Calculated properties

Q: What does HSE give for CsI2 (C2/m)?
A: The volume per atom is 59 A^3/atom.

Task: estimate the r²SCAN result for SrSnBr6 (Fm-3m).
Answer: volume per atom 45 A^3/atom

Task: estimate the HSE result for ordered ScCuGe0.5Sn0.5 (P3m1).
Answer: volume per atom 18 A^3/atom

Task: estimate the r²SCAN result for KSrZr2O6 (P4/mmm).
Answer: volume per atom 14 A^3/atom

Task: estimate the N12-SX result for Rb4HClBr2 (P2/m).
Answer: volume per atom 37 A^3/atom

Task: estimate the MACE-MPA-0 (machine-learned potential) result for CaLaRhNi (Amm2).
Answer: volume per atom 23 A^3/atom

Task: estimate the PET-OMAD-S (machine-learned potential) result for WRu (P4/nmm).
Answer: volume per atom 15 A^3/atom

Task: estimate the BEEF-vdW result for V6Mo3AlZn2 (Immm).
Answer: volume per atom 14 A^3/atom

Task: estimate the HSE result for LuAuO2 (P63/mmc).
Answer: volume per atom 16 A^3/atom

Task: estimate the HSE result for V2Ga3 (C2/m).
Answer: volume per atom 14 A^3/atom

Q: What does HSE give for MgPd2Sn (Fm-3m)?
A: The volume per atom is 17 A^3/atom.

Q: What does HISS give for T′-La2CuO4 (I4/mmm) ((110) plane strained biaxially by +1%)?
A: The volume per atom is 14 A^3/atom.
Experiment gives unstrained La2CuO4 (Cmce) a volume of 13.58 Å³/atom (diffraction).

Task: estimate the rVV10 result for ZrAuCl6 (P-1) ((010) plane strained biaxially by -1%).
Answer: volume per atom 25 A^3/atom

Task: estimate the PET-OMAD-S (machine-learned potential) result for D022 VNi3 ((001) plane strained biaxially by +0.75%).
Answer: volume per atom 11 A^3/atom
Measurements on unstrained VNi3 (I4/mmm) find a volume of 11.14 Å³/atom (diffraction).

Q: What does r²SCAN give for CoV (P4/mmm)?
A: The volume per atom is 11 A^3/atom.

Task: estimate the GGA-PBEsol result for ordered Ca2Pd2Zn0.5Hg0.5 (C2/m).
Answer: volume per atom 21 A^3/atom

Task: estimate the r²SCAN result for CrWMo2Pt8 (I4/mmm).
Answer: volume per atom 15 A^3/atom

Q: What does PET-OMAD-S (machine-learned potential) give for Hf2Mo3Pt (R-3m)?
A: The volume per atom is 17 A^3/atom.

Q: What does SOGGA give for Nb4B2SnSe (P-6m2)?
A: The volume per atom is 15 A^3/atom.

Task: estimate the MACE-MPA-0 (machine-learned potential) result for Y2Ga (I4/mmm).
Answer: volume per atom 27 A^3/atom

Q: What does HSE give for YScIn2N4 (I4/mmm) (under 8 GPa pressure)?
A: The volume per atom is 12 A^3/atom.

Task: estimate the rVV10 result for Au2P2SeS3 (P1).
Answer: volume per atom 23 A^3/atom

Task: estimate the r²SCAN result for LiICl2 (P63/mmc).
Answer: volume per atom 27 A^3/atom

Q: What does HSE06+D3(BJ) give for VWSe3Te (P3m1)?
A: The volume per atom is 20 A^3/atom.

Task: estimate the PET-OMat-S (machine-learned potential) result for BeO (Pm-3n) (under 10 GPa pressure).
Answer: volume per atom 8 A^3/atom
As measured, BeO (P63mc) at ambient pressure has a volume of 6.90 Å³/atom (diffraction).

Task: estimate the r²SCAN result for HfPtCu2 (P4/mmm).
Answer: volume per atom 15 A^3/atom

Task: estimate the r2SCAN+SOC result for Y6C2NO3 (C2/m) (under 6 GPa pressure).
Answer: volume per atom 14 A^3/atom

Q: What does PET-MAD-S 1.6 (machine-learned potential) give for MgHfRuCu (F-43m)?
A: The volume per atom is 16 A^3/atom.

Task: estimate the r2SCAN+rVV10 result for In2Ga2S3Se (P3m1) (at 3 GPa).
Answer: volume per atom 23 A^3/atom

Q: What does r2SCAN+D3(BJ) give for MgSc2Te4 (R-3m)?
A: The volume per atom is 29 A^3/atom.

Task: estimate the Stillinger-Weber (force field) result for zincblende ZnSe (F-43m) (uniaxial strain ε = +1.5% along [110]).
Answer: volume per atom 23 A^3/atom
As measured, unstrained ZnSe (F-43m) has a volume of 22.55 Å³/atom (diffraction).

Q: What does PET-OMat-S (machine-learned potential) give for In2AgSn2 (P3m1) (remark: doubtful: it relaxed to a cell whose proportions differ from the given one's by over 8%)?
A: The volume per atom is 28 A^3/atom.